Computed values

Compound; Space group; Case; observed; Functional; Result
K5V3F20; No. 14; -; -; hybrid DFT (HSE06); calculated min. direct gap 3.51 eV
cubic K2TeBr6; Fm-3m; -; -; r²SCAN+rVV10; "calculated density 3.80 g/cc; energy relative to competing phases 23 meV per atom; E_coh per atom 2.60 eV atom⁻¹"
KBP2O7; No. 2; -; -; r²SCAN+rVV10; formation energy -2.48 eV atom⁻¹
KTlCl2; No. 139; -; -; r²SCAN+rVV10; formation energy -1.73 eV atom⁻¹
Sr2YH7; No. 71; -; -; DFT (r2SCAN); "electron effective mass in the lightest direction 0.49 m₀; m*_e along the heaviest axis 2.59 m₀; m*_DOS,e 1.68 m₀; CB to CB+1 separation ΔE at the CBM k-point 2.24 eV; smallest vertical gap to the next band up among states near the conduction band edge 1.90 eV; lowest hole effective mass in any crystal direction 0.28 m₀"
Rb2Br3ClF2; No. 160; -; -; hybrid DFT (HSE06); calculated band-gap energy 3.25 eV
RbReO3; No. 221; -; -; DFT-PBEsol; net magnetic moment μ 0.00 μB/atom
ZrOSe; No. 166; -; -; r²SCAN+rVV10; "calculated density 5.73 g/cc; energy relative to competing phases 55 meV per atom; E_coh per atom 6.47 eV atom⁻¹"
NaCuZrS3; No. 63; -; -; r²SCAN, of the electrons alone, at long wavelengths; "optical birefringence 0.814; refraction index 2.824"
BaSi2Se5; No. 227; -; -; an independent-particle absorption spectrum (r²SCAN+rVV10, shifted to HSE06's gap); double refraction for 589 nm light 0.000
Ba2ZnBi2; No. 72; -; volume 36.96 Å³/atom (200 K, diffraction); r²SCAN+rVV10; average volume per atom 37.2 Å³ per atom
YSnBr; No. 129; -; -; DFT (r2SCAN); formation energy -1.23 eV atom⁻¹
RaAu; No. 221; wavelength: 633, thickness: 10; -; PBEsol, from the optical spectrum; plasma frequency of the conduction electrons 5.57 eV
FeB-type titanium monoboride; -; -; density 4.56 g/cm³ (orthorhombic, theoretical density), cohesive energy 279 kcal/mol (298 K); DFT (r2SCAN); "calculated density 4.60 g/cc; energy relative to competing phases -19 meV per atom; E_coh per atom 6.33 eV atom⁻¹; total density of states (TDOS) at E_F 0.45 per eV per atom"
BaMgAs2O7; No. 14; -; -; r²SCAN+rVV10; net magnetic moment μ 0.00 μB/atom
sodium germanide; No. 15; -; NaGe (monoclinic, P21/c): density 3.14 g/cm³ (X-ray density); DFT (r2SCAN); "calculated density 3.23 g/cc; energy relative to competing phases -82 meV per atom; E_coh per atom 2.69 eV atom⁻¹"
Mg2InSbO6; No. 146; -; -; DD-r²SCANH with spin-orbit coupling; minimum direct energy gap less the fundamental gap with the dielectric-dependent hybrid DD-r²SCANH 0.10 eV
AsTe4I; No. 156; -; -; r²SCAN+rVV10; "electron effective mass in the lightest direction 0.21 m₀; m*_e along the heaviest axis 0.42 m₀; m*_DOS,e 0.27 m₀; CB to CB+1 separation ΔE at the CBM k-point 0.43 eV; smallest vertical gap to the next band up among states near the conduction band edge 0.35 eV; lowest hole effective mass in any crystal direction 0.46 m₀"
CaB6; Pm-3m; -; band gap 1.0 eV; hybrid DFT (HSE06); calculated band-gap energy 0.41 eV
Li2PO2N; No. 36; -; -; DFT (r2SCAN); optical permittivity ε_opt 2.86
PrMgPd2; P4/mmm; -; -; DFT (r2SCAN); average volume per atom 19.9 Å³ per atom
SrHgTi2O6; R3; -; -; r²SCAN with independent particles and HSE06's gap, at long wavelengths; "independent-particle birefringence Δn in the long-wavelength limit 0.091; static refractive index in the independent-particle approximation 2.39"
Ba3Ti3O6(BO3)2; No. 157; -; -; DFT (r2SCAN); formation energy -3.22 eV atom⁻¹
LuPdPb; No. 189; -; -; DFT (r2SCAN); net magnetic moment μ 0.00 μB/atom
YbAg3; No. 221; -; -; DFT-PBE; formation energy -0.13 eV atom⁻¹
Pt3Pb7; No. 229; -; -; DFT (r2SCAN); formation energy -0.16 eV atom⁻¹
RbNaSiO3; No. 4; -; -; DFT (r2SCAN); "maximum thickness-extensional electromechanical coupling k_t² 1.3 %; maximum longitudinal piezoelectric strain coefficient 6.4 pC/N; piezoelectric coefficient e_33 along the direction of its maximum 0.34 C/m2; max. clamped-film piezoelectric constant e31,f 0.51 C/m2; piezoelectric voltage coefficient g_33 along the direction of its maximum 70.8 mV m/N; (e31,f²/ε)_max 3.0 GPa"
NaMg(CO3)F; No. 174; -; -; DFT (r2SCAN); net magnetic moment μ 0.00 μB/atom
InBi3; No. 229; -; -; DFT (r2SCAN); net magnetic moment μ 0.00 μB/atom
CaSc5Al4; No. 123; -; -; DFT (r2SCAN); formation energy -0.33 eV atom⁻¹
Rb2NaBiCl6; No. 225; -; -; r²SCAN+rVV10; net magnetic moment μ 0.00 μB/atom
KSrHg2; Fm-3m; -; -; DFT (r2SCAN); formation energy -0.32 eV atom⁻¹